Within LDA, Ta2CrFe (Fm-3m) (remark: without LO-TO splitting) is found to have a highest phonon wavenumber at q = 0 (without LO–TO splitting) of 293 1/cm. Within GGA-PBEsol, Ni5SiAs (P4/mmm) (-0.5% uniaxial strain along [001]) (remark: without LO-TO splitting) is found to have a highest phonon wavenumber at q = 0 (without LO–TO splitting) of 329 1/cm. Sb4Se4BrCl3 (P3m1) (-3.6% uniaxial strain along [1-100]) was studied in rVV10 (remark: without LO-TO splitting), where its highest phonon wavenumber at q = 0 (without LO–TO splitting) equals 212 1/cm. AlHf2Ti (P4/mmm) (on the lattice of HgHf2Ti) was studied in r²SCAN (remark: without LO-TO splitting), where its highest phonon wavenumber at q = 0 (without LO–TO splitting) equals 260 1/cm. BaPdCuGa (R3m, #160) (-1.5% equibiaxial strain in (0001)) was studied in PET-OMAD-S (machine-learned potential) (remark: without LO-TO splitting), where its highest phonon wavenumber at q = 0 (without LO–TO splitting) equals 220 1/cm. niobium arsenide (NbAs) (I4$_{1}$md, #109) was studied in BLYP (remark: without LO-TO splitting), where its highest phonon wavenumber at q = 0 (without LO–TO splitting) equals 242 1/cm. Experiment gives NbAs (I41md) a highest zone-centre phonon of 268 cm⁻¹ (at room temperature, by Raman spectroscopy, on a single crystal). AlFBrI (R3m, #160) (lattice parameters set to ScFBrI values) was studied in BEEF-vdW (remark: without LO-TO splitting), where its highest phonon wavenumber at q = 0 (without LO–TO splitting) equals 342 1/cm. Zr2Se3Te (P3m1) (on the lattice of Pt2Se3Te) was studied in rVV10 (remark: without LO-TO splitting), where its highest phonon wavenumber at q = 0 (without LO–TO splitting) equals 238 1/cm.